Computed values

HSE06+D3 run on rhombohedral Bi2NiSc2 (R3m) finished: total magnetic moment per atom = 0.00 μ_B/atom
DFT-PBEsol run on rhombohedral Pt3PdBa4Si4 (R3) finished: shear modulus μ = 28 GPa, tensile modulus = 76 GPa
DFT-r2SCAN run on (10-14)-oriented rhombohedral AlTc2Mo2Ti2 surface (R-3m) finished: γ_surf = 2.67 J m-2
DFT-r2SCAN run on trigonal Mo2Ti (P-3m1) finished: mean formation energy of a set of vacancies = 2.53 eV
DFT-PBEsol run on tetragonal Ni2LiSi2 (I4/mmm) finished: ρ_calc = 4.53 g/cm3, E_compound − E_competing phases = 102 meV per atom, D(E_F) = 0.37 per eV per atom
DFT-r2SCAN run on Hf5Sb3 (P63/mcm), (10-10) surface finished: work function = 4.20 eV
DFT-r2SCAN run on orthorhombic Pd2LaCa (Pmc21) finished: bulk modulus B = 64 GPa
DD-RSH-CAM with spin-orbit coupling run on chalcopyrite SnMgAs2 finished: calculated excess of the smallest direct bandgap over the fundamental bandgap at the DD-RSH-CAM level = 0.00 eV
DFT-r2SCAN run on cubic IrNi6Sb (Fm-3m) finished: shear modulus μ = 90 GPa, tensile modulus = 237 GPa
DFT-r2SCAN run on monoclinic Zr2Hf2C3 (C2/m) finished: V/N = 14.6 Å3/atom
DFT-r2SCAN run on monoclinic Ti3Pr2O9 (C2) finished: shear modulus μ = 91 GPa, tensile modulus = 237 GPa
DFT-r2SCAN run on Mg23HgN16 (P1), (010) surface finished: γ_surf = 1.49 J m-2
r2SCAN+U run on CoFe7Si4O16 (Pc) finished: V/N = 11.0 Å3/atom
r2SCAN+rVV10 run on monoclinic BiKTeS (P21/c), point defect V_{Te}^0, at the Te-rich extreme finished: defect formation energy = 2.10 eV
DFT-r2SCAN run on HgHf2S4 (P-3m1) finished: shear modulus μ = 14 GPa, tensile modulus = 35 GPa
DFT-r2SCAN run on hexagonal Ce2AsO2 (P63/mmc) (remark: the magnetic order is undecided) finished: total magnetic moment per atom = 0.00 μ_B/atom
DFT-r2SCAN run on orthorhombic In2ScTe4 (Cmmm) finished: total magnetic moment per atom = 0.00 μ_B/atom
DFT-r2SCAN run on monoclinic KNa3GeNb2TeO12 (C2/m) finished: E_form = -2.12 eV atom⁻¹
DFT-r2SCAN run on monoclinic Fe2GeAs (P21/c) finished: shear modulus μ = 78 GPa, tensile modulus = 192 GPa
r2SCAN+rVV10 run on Cs4IrSn8Sb (I4mm) finished: ρ_calc = 4.88 g/cm3, E_compound − E_competing phases = 81 meV per atom, E_coh = 3.25 eV atom⁻¹
SCAN run on layered perovskite VSr2O4 finished: V/N = 12.9 Å3/atom; vs observed: volume = 13.22 Å³/atom (diffraction)
DFT-HSE06 run on tetragonal Ca15RuO32 (I4/mmm) finished: calculated energy gap = 2.90 eV
r2SCAN+rVV10 run on (001)-oriented MoSi2-type Al2Os surface finished: work function = 3.12 eV
DFT-HSE06 run on scheelite-type LaAsO4 finished: clamped-ion dielectric permittivity ε(∞) = 3.53, lowest optical phonon frequency at Γ = 114 cm⁻¹, maximum phonon frequency ω_max at Γ (with NAC) = 901 cm⁻¹